When ordered HgSn0.5Si0.5P2(001) (I-4, No. 82) (terminated by half a layer of P over HgSi, from the bulk band edges) is calculated with HSE06 hybrid DFT, the electron affinity χ is 4.53 eV.
When the (001) surface of AgPtAsS2 (Cmc21) (ending in As over AgPt, from the bulk band edges) is calculated with r2SCAN meta-GGA, the electron affinity χ is 4.75 eV.
We ran r2SCAN meta-GGA on RuSbAs(011) (Pmn2_1, No. 31) (terminated by Sb over Sb and Ru, from the bulk band edges) and found that its electron affinity χ is 4.39 eV.
We ran HSE06 hybrid DFT on arsenic dioxide(001) (Pnma, No. 62) (terminated by 2 O (out of AsO2) over As, As (out of AsO2), 2 O, 2 O, AsO2, As, As and AsO2, from the bulk band edges) and found that its electron affinity χ is 2.88 eV.
When double perovskite MoCaSr2O6(001) (terminated by O over 2 Sr, from the bulk band edges) is calculated with HSE06 hybrid DFT, the electron affinity χ is 1.74 eV.
We ran HSE06 hybrid DFT on C14H14MnN10(100) (P2_1/c, No. 14) (terminated by H (out of HN) over C, N, H, C, C, H, H, C, C, H, C, C, H, H, N, N, H, H, C, C, H, C, C, H, H, C, C, H, N, C, N, N, HN and Mn, from the bulk band edges) and found that its electron affinity χ is 3.36 eV.
When Sn3Ba2O8(31-1) (C2/m, No. 12) (terminated by O over O and Sn, from the bulk band edges) is calculated with r2SCAN meta-GGA, the electron affinity χ is 3.30 eV.
We ran r2SCAN meta-GGA on rock-salt baria(110) (terminated by half a layer of BaO over BaO, from the bulk band edges) and found that its electron affinity χ is 0.81 eV. In experiments on BaO (Fm-3m), the electron affinity is 0.57 eV.
When MgBa2TeO6(111) (Fm-3m, No. 225) (terminated by half a layer of Mg over BaO3, from the bulk band edges) is calculated with r2SCAN meta-GGA, the electron affinity χ is 1.41 eV.
We ran r2SCAN meta-GGA on caesium tellurate(001) (Pnma, No. 62) (terminated by Cs over 2 O, from the bulk band edges) and found that its electron affinity χ is 2.08 eV.
We ran r2SCAN meta-GGA on ordered ZnSn0.5Ge0.5As2(110) (I-4, No. 82) (terminated by ZnSnAs2 over As, from the bulk band edges) and found that its electron affinity χ is 4.52 eV.
We ran r2SCAN meta-GGA on ordered Ge0.75Si0.25(001) (P-4m2, No. 115) (terminated by Ge over Si, from the bulk band edges) and found that its electron affinity χ is 4.20 eV.
We ran r2SCAN+U on ScNiLa2O6(10-1) (P2_1/c, No. 14) (terminated by O over O and O, from the bulk band edges) and found that its electron affinity χ is 4.70 eV.
When cobalt diphosphide(100) (P2_1/c, No. 14) (terminated by P over Co, from the bulk band edges) is calculated with r2SCAN meta-GGA, the electron affinity χ is 4.64 eV.
We ran HSE06 hybrid DFT on lanthanum(III) molybdate(010) (C2/c, No. 15) (terminated by 4 O over 2 O, from the bulk band edges) and found that its electron affinity χ is 3.36 eV.
When ATO-type aluminum orthophosphate(10-10) (terminated by O (out of 4 O) over AlPO, O, 3 O (out of 4 O) and AlPO3, from the bulk band edges) is calculated with HSE06 hybrid DFT, the electron affinity χ is 3.79 eV.
We ran r2SCAN meta-GGA on weberite-type TaY3O7(110) (C222_1, No. 20) (terminated by O over O, O and O, from the bulk band edges) and found that its electron affinity χ is 3.01 eV.
When the (111) surface of Ag2CdSnSeS3 (Cm) (ending in Ag over S, from the bulk band edges) is calculated with r2SCAN+rVV10, the electron affinity χ is 5.30 eV.
When SmCsS2(10-11) (R-3m, No. 166) (terminated by half a layer of Cs over S, from the bulk band edges) is calculated with HSE06 hybrid DFT (remark: 4f levels left out), the electron affinity χ is 1.68 eV.
We ran r2SCAN meta-GGA on ordered Mg0.5Cd0.5S(100) (P-4m2, No. 115) (terminated by CdS over MgS, from the bulk band edges) and found that its electron affinity χ is 4.08 eV.
When Cr3NaO8(10-1) (C2/m, No. 12) (terminated by 2 O over 2 O and Cr, from the bulk band edges) is calculated with r2SCAN+U, the electron affinity χ is 5.60 eV.
We ran r2SCAN+rVV10 on the (001) surface of Hg2Cd3SeS4 (I-4m2) (ending in half a plane of Hg over Se, from the bulk band edges) and found that its electron affinity χ is 5.01 eV.
We ran r2SCAN meta-GGA on the (100) surface of KClO3 (Pnma) (ending in 2 O over K, from the bulk band edges) and found that its electron affinity χ is 0.71 eV.
We ran r2SCAN meta-GGA on the (110) surface of BeGeAsP (I212121) (ending in As over BeGe, from the bulk band edges) and found that its electron affinity χ is 4.32 eV.
When the (010) surface of MgZnO2 (Pmc21) (ending in ZnO over MgO, from the bulk band edges) is calculated with HSE06 hybrid DFT, the electron affinity χ is 3.59 eV.
When InIr2Nb2Sb(001) (I-42d, No. 122) (terminated by half a layer of Ir over Nb2InSb, from the bulk band edges) is calculated with HSE06 hybrid DFT, the electron affinity χ is 3.70 eV.
We ran HSE06 hybrid DFT on Ta2Zn3O8(11-1) (C2/c, No. 15) (terminated by 2 O over Zn and ZnTaO, from the bulk band edges) and found that its electron affinity χ is 3.26 eV.
We ran HSE06 hybrid DFT on the (110) surface of C8H6Br2CdN4 (Cmcm) (ending in 2 Br (out of CNBr2) over Cd, from the bulk band edges) and found that its electron affinity χ is 5.32 eV.
When CsSbP2O8(0001) (P-3, No. 147) (terminated by half a layer of Cs over O, from the bulk band edges) is calculated with HSE06 hybrid DFT, the electron affinity χ is 1.41 eV.
We ran HSE06 hybrid DFT on β-tin(II) selenide(111) (terminated by SnSe over SnSe, from the bulk band edges) and found that its electron affinity χ is 4.17 eV. In the lab, SnSe (orthorhombic (GeS-type, Pnma)) shows an electron affinity of 4.03 eV ((100) face, photoemission plus optical absorption).
When the (110) surface of Sr2NiTeO6 (Fm-3m) (ending in 2 O over Sr2NiTeO2, from the bulk band edges) is calculated with r2SCAN+U, the electron affinity χ is 4.09 eV.
We ran r2SCAN+rVV10 on V2P4S13(001) (P-1, No. 2) (terminated by P over S and 2 S, from the bulk band edges) and found that its electron affinity χ is 4.88 eV.